Computed values

r²SCAN run on FeCeGe₃ in I4mm, No. 107 (remark: doubtful: the average over energy may be far from the value at the Fermi level itself, and can even change the other way) finished: density of states within about 0.2 eV of the Fermi energy = 0.850 states/eV per atom
r²SCAN run on NaTbO2 in I41/amd, -1% biaxial strain in the (001) plane finished: highest spin moment of any atom = 5.885 μ_B, elastic strain energy = 2.134 meV atom⁻¹, half-trace of the in-plane stress tensor (compression negative) = -2.501 GPa
PBEsol+U run on Cd₃ZnTe₄ in P3m1, No. 156 (remark: doubtful) finished: direction-averaged optical dielectric constant = 9.361, n∞ (orientational average) = 3.060
CAM-B3LYP run on Pb₂SrO₂Br₂ in C2/m, No. 12, using the SrPb₂O₂Cl₂ cell parameters finished: calculated Eg = 6.00 eV
r²SCAN run on orthorhombic barium disilicide, -0.8% (010) biaxial strain (remark: doubtful) finished: direction-averaged optical dielectric constant = 10.49, n∞ (orientational average) = 3.238
HSE06+D3(BJ) run on BiSbS3 in Pmn21, on the lattice of BiSbSe3 finished: calculated Eg = 1.80 eV
PET-OMat-S (machine-learned potential) run on Ta2AlC in R3m, on the lattice of Ta2InC (remark: without LO-TO splitting) finished: top zone-centre optical mode = 612 cm^-1
GGA-PBEsol run on Lu₂NSeF in C2/m, No. 12 finished: CBM effective mass = 0.36 m_0
r²SCAN run on PdPtHf₄ in P4/mmm, No. 123, uniaxial [001] strain of +2.4%, laterally clamped finished: lowest optical phonon frequency at Γ (imaginary shown as negative) = 55.57 cm^-1
r²SCAN run on Heusler AlRu₂Nb, +0.5% (001) biaxial strain finished: mean atomic volume = 14.7 Å^3/atom [expt.: unstrained AlRu2Nb (Fm-3m): volume = 14.43 Å³/atom (diffraction)]
r²SCAN run on GaScN₂ in Pmm2, No. 25 finished: calculated Eg = 1.67 eV
GGA-PBEsol run on Mg2Be3S2Se3 in R3m finished: static dielectric constant = 8.1
r²SCAN run on NbAlCo4 in F-43m (remark: without LO-TO splitting) finished: top zone-centre optical mode = 399 cm^-1
LDA run on B₂AsP in R3m, No. 160, 4/4 SL finished: calculated Eg = 0.87 eV
HSE run on CaSr₃Br₈ in I4/mmm, No. 139 finished: mean atomic volume = 33.1 Å^3/atom
HSE run on Pt2Ag3 in Immm finished: density of states within about 0.2 eV of the Fermi energy = 0.298 states/eV per atom
HSE run on CuY₂Ca in P4/mmm, No. 123 finished: calculated Eg = 0.00 eV
r2SCAN+rVV10 run on Heusler MnPd2Ge in Fm-3m finished: mean atomic volume = 14.6 Å^3/atom
sX-LDA run on InAuSTe in Cc, No. 9 finished: calculated smallest direct gap = 2.200 eV
r²SCAN run on InCsS₂ in R3̄m, No. 166 finished: formation enthalpy = -1.07 eV atom⁻¹
GGA-PBEsol run on indium(III) oxide in Pnnm, No. 58 finished: Debye temperature from elastic wave velocities = 247.3 K
GGA-PBEsol run on Ga₄In₂NP₄As in P1, No. 1 finished: lowest optical phonon frequency at Γ (imaginary shown as negative) = 62.72 cm^-1
GGA-PBEsol run on CdZnMg₂Se₄ in Cm, No. 8 finished: polycrystalline longitudinal sound velocity = 4.135 km/s, polycrystalline shear wave velocity = 1.985 km/s, Debye temperature from elastic wave velocities = 225.4 K
r2SCAN+rVV10 run on PdPt₂Co in P4/mmm, No. 123 finished: density of states within about 0.2 eV of the Fermi energy = 0.804 states/eV per atom, average vF = 4.924 10⁵ m/s, spin polarisation of the electronic states near the Fermi level = -45.71 %, highest spin moment of any atom = 2.239 μ_B